PdPtTe2 (space group P-3m1)
functional: GGA-PBEsol
θD from the mean sound velocity: 175.4 K

α-tin monosulfide
functional: r2SCAN+rVV10
θD from the mean sound velocity: 232.2 K
lab value: Debye temperature = 270 K (orthorhombic, 80 K)

Ti (space group Fm-3m)
functional: GGA-PBEsol
θD from the mean sound velocity: 369.4 K
lab value: Ti (P63/mmc): Debye temperature = 420 K (compiled low-temperature limit)

indium bismuthide (space group F-43m)
functional: PET-OMat-S (machine-learned potential)
θD from the mean sound velocity: 116.1 K
lab value: InBi (P4/nmm): Debye temperature = 120 K (single crystal, calorimetric, adiabatic heat-pulse calorimetry)

Cd3Mg3SSe5 (space group P3m1)
functional: GGA-PBE
θD from the mean sound velocity: 213.1 K

InGaAlN3 (space group Cc)
functional: SevenNet-0+D3(BJ) (machine-learned potential)
θD from the mean sound velocity: 549.1 K

ScYN2 (space group P4/mmm)
functional: r²SCAN
θD from the mean sound velocity: 734.8 K

ordered Ga1.5Al0.5NP (space group Cm)
functional: PET-MAD-S 1.6 (machine-learned potential)
θD from the mean sound velocity: 497.9 K

In5AlSb4As2 (space group Cm)
functional: PET-OMAD-S (machine-learned potential)
θD from the mean sound velocity: 207.2 K

ordered In0.5Ga0.25Al0.25As (space group P-4m2)
functional: r²SCAN
θD from the mean sound velocity: 301.3 K

alpha′-Ag3In
functional: PET-OMAD-S (machine-learned potential)
θD from the mean sound velocity: 184.8 K

HfZr3O8 (space group C222)
functional: GGA-PBEsol
θD from the mean sound velocity: 369.7 K

Pb2SbF (space group P4/mmm)
functional: RPBE
θD from the mean sound velocity: 169.5 K

Mg2Cd2Zn3Se7 (space group R3m)
functional: RPBE
θD from the mean sound velocity: 226.9 K

β-lutetium pyrosilicate
functional: GGA-PBEsol
θD from the mean sound velocity: 466.3 K

CaZn3O4 (space group Amm2)
functional: WC
θD from the mean sound velocity: 297.8 K

PbMg2Se3 (space group P-3m1)
functional: GGA-PBE
θD from the mean sound velocity: 271.5 K

ordered In0.4Al0.6P0.2As0.8 (space group Cm)
functional: MACE-MPA-0 (machine-learned potential)
θD from the mean sound velocity: 298.6 K

ordered Zr0.5Ti0.5C (space group P4/mmm)
functional: GGA-PBE
θD from the mean sound velocity: 773.5 K

RuCoAl2 (space group P4/mmm)
functional: GGA-PBEsol
θD from the mean sound velocity: 577.9 K

Sc5AlN6 (space group P31m)
functional: GGA-PBE
θD from the mean sound velocity: 621.5 K

B4Al2P5As (space group Pmm2)
functional: PET-MAD-S 1.6 (machine-learned potential)
θD from the mean sound velocity: 723.5 K

ordered Mg0.5Zn0.5Se (space group P3m1)
functional: r²SCAN
θD from the mean sound velocity: 260.1 K

PbCaO2 (space group Pmma)
functional: revPBE
θD from the mean sound velocity: 272.3 K

ordered In0.4Ga0.6Sb0.4As0.6 (space group Imm2)
functional: PET-OMAD-S (machine-learned potential)
θD from the mean sound velocity: 235.2 K

NbNi3 (space group Pm-3m), at a pressure of 7.5 GPa
functional: GGA-PBEsol
θD from the mean sound velocity: 283.3 K

PdRu (space group P4/mmm)
functional: GGA-PBE
θD from the mean sound velocity: 419.9 K

calcium bromide (space group Pnnm), using the CaCl2 cell parameters
functional: GGA-PBEsol
θD from the mean sound velocity: 163.2 K

Ga4As3Sb (space group Pmm2)
functional: GGA-PBEsol
θD from the mean sound velocity: 304.7 K

ordered Cd0.5Mg0.5 (space group P-6m2), using the CdZn cell parameters
functional: LDA
θD from the mean sound velocity: 316.8 K

bcc Fe (space group Im-3m)
functional: LDA
θD from the mean sound velocity: 559.1 K
lab value: Debye temperature = 470 K (compiled low-temperature limit)

Sc5GaN6 (space group C2/m), using the Sc5InN6 cell parameters
functional: GGA-PBEsol
θD from the mean sound velocity: 751.4 K